Calculated properties

With DFT-PBEsol, we obtain for tetragonal AgS4I (space group I41/a) an energy of formation of 0.24 eV per atom.
With SevenNet-l3i5 (machine-learned potential), we obtain for ThO2 (space group P42/mnm) an energy of formation of -3.71 eV per atom. Experimentally, ThO2 (fluorite, Fm-3m) has a formation enthalpy of -1226.4 kJ/mol (298 K, combustion calorimetry).
Calculations on HfSi2C3 (space group P3m1) with DFT-PBEsol yield an energy of formation of -0.09 eV per atom.
Calculations on monoclinic HfSSe (space group C2/m) with PET-OMat-S (machine-learned potential) (remark: doubtful: it includes the strain energy of another functional's geometry) yield an energy of formation of -1.45 eV per atom.
Calculations on monoclinic NaVW2O8 (sodium vanadium tungsten oxide) (space group P2/c) with PBE+U yield an energy of formation of -2.31 eV per atom.
With DFT-r2SCAN, we obtain for LiBiCl6 (space group R-3) (remark: doubtful: it includes the strain energy of another functional's geometry) an energy of formation of -0.97 eV per atom.
Calculations on trigonal Al3B3N4Sb2 (space group P3m1) with rev-vdW-DF2 yield an energy of formation of 0.00 eV per atom.
With DFT-PBEsol, we obtain for Sr2NiMoO6 (space group Fm-3m) an energy of formation of -2.30 eV per atom. Measurements on Sr2NiMoO6 (I4/m) find a formation enthalpy of -2418 kJ/mol (powder, 298.15 K, drop solution calorimetry).